DFT results

Formula; Symmetry; System; Functional; Remark; Result; lab value
CuCo₅; P6̄m2, no. 187; (0001) biaxial strain, ε = -1.5%; GGA-PBE; -; "lattice parameter a 2.459 Å; c-axis lattice parameter 12.35 Å; density ρ 9.192 g/cm3; average nearest-neighbor distance ⟨dNN⟩ 2.449 Å; shortest Co–X distance (X in the first shell) 2.443 Å; maximum first-shell bond length around cobalt 2.579 Å"; -
monoclinic barium bismuthate; C2/m, no. 12; (100) biaxial strain, ε = +2%; GGA-PBE; -; "lattice parameter a 10.74 Å; lattice parameter b 6.338 Å; c-axis lattice parameter 6.388 Å; density ρ 7.468 g/cm3; average nearest-neighbor distance ⟨dNN⟩ 2.301 Å; shortest O–X distance (X in the first shell) 2.148 Å"; "BaBiO3 (perovskite, C2/m): a = 4.354 Å (pseudo-cubic cell parameter of monoclinic crystal, powder x-ray diffraction, on the paper's own axes); unstrained BaBiO3 (orthorhombic): density = 7.88 g/cm³"
Fe₄NaSb₁₂; Im3̄, no. 204; -; GGA-PBE; -; lattice parameter a 9.204 Å; a = 9.176 Å (skutterudite)
ScAuO2; R-3m; at 10 GPa; GGA-PBEsol; -; "lattice parameter a 3.126 Å; c-axis lattice parameter 18.05 Å; density ρ 8.936 g/cm3; average nearest-neighbor distance ⟨dNN⟩ 2.019 Å; ⟨d⟩ from the Sc site to its 6 NNs 2.065 Å"; -
tetratantalum hafnium pentacarbide (HfTa₄C₅); C2/m, no. 12; -1.6% [010] uniaxial strain; GGA-PBEsol; -; "lattice parameter a 10.54 Å; lattice parameter b 3.110 Å; c-axis lattice parameter 7.782 Å; density ρ 14.42 g/cm3; average nearest-neighbor distance ⟨dNN⟩ 2.217 Å; shortest Hf–X distance (X in the first shell) 2.255 Å"; -
Ni₃SrSi₄O₁₂; C2, no. 5; -; PBE+U; -; "lattice parameter a 9.882 Å; lattice parameter b 9.111 Å; c-axis lattice parameter 5.291 Å; conventional-cell β 107.0 degrees"; -
K₅NI₂; P4/mmm, no. 123; -; GGA-PBE; -; "lattice parameter a 4.922 Å; c-axis lattice parameter 12.64 Å; density ρ 2.512 g/cm3; average nearest-neighbor distance ⟨dNN⟩ 3.250 Å"; -
demicheleite-(Cl) (bismuth sulfide chloride); Pnma, no. 62; +2% [010] uniaxial strain; PBE+D3(BJ); -; "lattice parameter a 7.759 Å; lattice parameter b 4.067 Å; c-axis lattice parameter 9.618 Å; density ρ 6.050 g/cm3; average nearest-neighbor distance ⟨dNN⟩ 2.725 Å; shortest S–X distance (X in the first shell) 2.627 Å"; "BiSCl (Pnma): a = 7.751, b = 3.995, c = 9.992 Å (diffraction, on the paper's own axes); unstrained BiSCl (Pnma): density = 6.04 g/cm³ (298 K, X-ray)"
InZnScO₄; R3m, no. 160; (0001) biaxial strain, ε = +3%; GGA-PBEsol; -; "lattice parameter a 3.503 Å; c-axis lattice parameter 25.70 Å; density ρ 5.275 g/cm3; average nearest-neighbor distance ⟨dNN⟩ 2.051 Å; shortest Zn–X distance (X in the first shell) 1.968 Å; maximum first-shell bond length around zinc 2.071 Å"; -
Mg2Cu3Si-type Co₃Mn₂Ge; -; -; GGA-PBE; -; "lattice parameter a 4.788 Å; c-axis lattice parameter 7.655 Å"; a = 4.803, c = 7.739 Å (λ1, MgZn2 type)
2H-elemental silver; -; -; GGA-PBE; -; "lattice parameter a 2.916 Å; c-axis lattice parameter 4.845 Å; density ρ 10.04 g/cm3; average nearest-neighbor distance ⟨dNN⟩ 2.916 Å"; "a = 2.93, c = 4.79 Å (diffraction); Ag (Fm-3m): density = 10.5 g/cm³ (pure)"
Mg4AuBi2Sb3; Pm; -; GGA-PBE; -; "lattice parameter a 7.433 Å; lattice parameter b 4.770 Å; c-axis lattice parameter 8.745 Å; density ρ 5.783 g/cm3; average nearest-neighbor distance ⟨dNN⟩ 2.828 Å; conventional-cell β 93.92 degrees"; -
TiTaC2; R-3m; +0.5% biaxial strain in the (0001) plane; GGA-PBEsol; -; "lattice parameter a 3.112 Å; c-axis lattice parameter 15.07 Å; density ρ 9.964 g/cm3; average nearest-neighbor distance ⟨dNN⟩ 2.186 Å; shortest Ti–X distance (X in the first shell) 2.180 Å; maximum first-shell bond length around titanium 2.180 Å"; -
tantalum(V) oxide (Ta₂O₅); Cmmm, no. 65; +1.5% [001] uniaxial strain; GGA-PBE; -; "lattice parameter a 3.865 Å; lattice parameter b 13.13 Å; c-axis lattice parameter 3.948 Å; density ρ 7.322 g/cm3; average nearest-neighbor distance ⟨dNN⟩ 1.956 Å; shortest Ta–X distance (X in the first shell) 1.913 Å"; unstrained Ta2O5 (phase not stated): density = 8.2 g/cm³ (given as specific gravity)
lithium nitrate (LiNO₃); R3̄c, no. 167; -0.5% [112̄0] uniaxial strain; GGA-PBEsol; -; "lattice parameter a 4.687 Å; c-axis lattice parameter 14.90 Å; density ρ 2.430 g/cm3; average nearest-neighbor distance ⟨dNN⟩ 1.433 Å; shortest Li–X distance (X in the first shell) 2.123 Å; maximum first-shell bond length around lithium 2.135 Å"; "unstrained LiNO3 (R-3c): density = 2.36 g/cm³; unstrained LiNO3 (calcite type (NaNO3 structure), hexagonal cell, R-3c): a = 4.692, c = 15.206 Å (293 K)"
Pb₃CuEu₅; P6₃/mcm, no. 193; -; PBE+U; -; "lattice parameter a 10.06 Å; c-axis lattice parameter 7.039 Å"; -
GaSb; P4/mmm; -; GGA-PBEsol; -; "lattice parameter a 3.225 Å; c-axis lattice parameter 4.433 Å; density ρ 6.896 g/cm3; average nearest-neighbor distance ⟨dNN⟩ 3.180 Å; shortest Ga–X distance (X in the first shell) 3.180 Å; maximum first-shell bond length around gallium 3.225 Å"; GaSb (zincblende, F-43m): density = 5.613 g/cm³
Ti₂ZrHfSi₄; Pmmm, no. 47; -; GGA-PBEsol; -; "lattice parameter a 3.739 Å; lattice parameter b 4.438 Å; c-axis lattice parameter 7.599 Å; density ρ 6.292 g/cm3; average nearest-neighbor distance ⟨dNN⟩ 2.630 Å"; -
PdTeSe; P3m1, no. 156; (112̄0) biaxial strain, ε = +1%; PBE+D3(BJ); -; "lattice parameter a 3.932 Å; c-axis lattice parameter 14.71 Å; density ρ 7.993 g/cm3; average nearest-neighbor distance ⟨dNN⟩ 2.610 Å; shortest Te–X distance (X in the first shell) 2.652 Å; maximum first-shell bond length around tellurium 2.664 Å"; -
InLiCs₂Cl₆; P4/mmm, no. 123; (001) biaxial strain, ε = -1.6%; GGA-PBEsol; -; "lattice parameter a 5.058 Å; c-axis lattice parameter 10.72 Å; density ρ 3.635 g/cm3; average nearest-neighbor distance ⟨dNN⟩ 2.671 Å; shortest In–X distance (X in the first shell) 2.420 Å; maximum first-shell bond length around indium 2.529 Å"; -
h-BN; P63/mmc; +1.6% uniaxial strain along [1-100]; rev-vdW-DF2; -; "lattice parameter a 2.538 Å; c-axis lattice parameter 6.555 Å; density ρ 2.276 g/cm3; average nearest-neighbor distance ⟨dNN⟩ 1.454 Å; shortest B–X distance (X in the first shell) 1.454 Å; maximum first-shell bond length around boron 1.467 Å"; "unstrained BN (hexagonal B12, P63/mmc): a = 2.52, c = 6.7 Å; unstrained BN (hexagonal, P63/mmc): density = 2.27 g/cm³ (theoretical density)"
Co9Cu5; P3m1; -0.8% biaxial strain in the (0001) plane; GGA-PBEsol; -; "lattice parameter a 2.446 Å; c-axis lattice parameter 28.65 Å; density ρ 9.486 g/cm3; average nearest-neighbor distance ⟨dNN⟩ 2.426 Å; shortest Cu–X distance (X in the first shell) 2.446 Å; maximum first-shell bond length around copper 2.537 Å"; -
HfZrTa2O8; Pm; -1.5% uniaxial strain along [100]; r²SCAN; -; "lattice parameter a 5.312 Å; lattice parameter b 3.309 Å; c-axis lattice parameter 7.826 Å; density ρ 9.555 g/cm3; average nearest-neighbor distance ⟨dNN⟩ 2.065 Å; shortest Hf–X distance (X in the first shell) 2.050 Å"; -
Zr₂LaNaO₆; P4/mmm, no. 123; external pressure of 12 GPa; GGA-PBE; -; "lattice parameter a 4.010 Å; c-axis lattice parameter 8.226 Å; density ρ 5.527 g/cm3; average nearest-neighbor distance ⟨dNN⟩ 2.178 Å; shortest La–X distance (X in the first shell) 2.685 Å; maximum first-shell bond length around lanthanum 2.836 Å"; -
famatinite Cu3SbS4; I-42m; -; r²SCAN; -; "lattice parameter a 5.370 Å; c-axis lattice parameter 10.74 Å; density ρ 4.724 g/cm3; average nearest-neighbor distance ⟨dNN⟩ 2.307 Å; shortest S–X distance (X in the first shell) 2.287 Å; maximum first-shell bond length around sulfur 2.438 Å"; a = 5.382 Å (tetragonal), density = 4.52 g/cm³ (famatinite, given as specific gravity)
InGaS3; R-3; +1.5% uniaxial strain along [0001]; GGA-PBE; -; "lattice parameter a 6.401 Å; c-axis lattice parameter 17.70 Å; density ρ 4.454 g/cm3; average nearest-neighbor distance ⟨dNN⟩ 2.475 Å; shortest S–X distance (X in the first shell) 2.450 Å; maximum first-shell bond length around sulfur 2.771 Å"; -
β-manganese pyrovanadate; -; (100) biaxial strain, ε = +2%; r²SCAN; doubtful; "lattice parameter a 6.272 Å; maximum first-shell bond length around manganese 2.195 Å; out-of-plane strain ε⊥ for the (100) orientation -2.072 %"; Mn2V2O7 (C2/m): a = 6.71, b = 8.726, c = 4.97 Å (on the paper's own axes)
BaSnO2; P4mm; -2.25% biaxial strain in the (001) plane; GGA-PBE; -; "lattice parameter a 4.177 Å; density ρ 6.072 g/cm3; average nearest-neighbor distance ⟨dNN⟩ 2.320 Å; shortest Sn–X distance (X in the first shell) 2.223 Å; maximum first-shell bond length around tin 2.223 Å; out-of-plane strain ε⊥ for the (001) orientation 6.274 %"; -
Al₈As₇Sb; Pm, no. 6; -1.2% [010] uniaxial strain; r²SCAN; -; "lattice parameter a 9.699 Å; lattice parameter b 3.999 Å; c-axis lattice parameter 9.699 Å; density ρ 3.810 g/cm3; average nearest-neighbor distance ⟨dNN⟩ 2.464 Å; shortest Sb–X distance (X in the first shell) 2.590 Å"; -
Co₂TbGe; Pnma, no. 62; -; GGA-PBE; -; "lattice parameter a 7.182 Å; lattice parameter b 6.428 Å; c-axis lattice parameter 5.505 Å"; -
L12 Pd3Au; Pm-3m; -; GGA-PBE; -; "lattice parameter a 3.995 Å; density ρ 13.45 g/cm3; average nearest-neighbor distance ⟨dNN⟩ 2.825 Å; shortest Pd–X distance (X in the first shell) 2.825 Å; maximum first-shell bond length around palladium 2.825 Å"; -
Ga2Al3; Immm; -; GGA-PBEsol; -; "lattice parameter a 2.891 Å; lattice parameter b 4.116 Å; c-axis lattice parameter 13.95 Å; density ρ 4.409 g/cm3; average nearest-neighbor distance ⟨dNN⟩ 2.778 Å"; -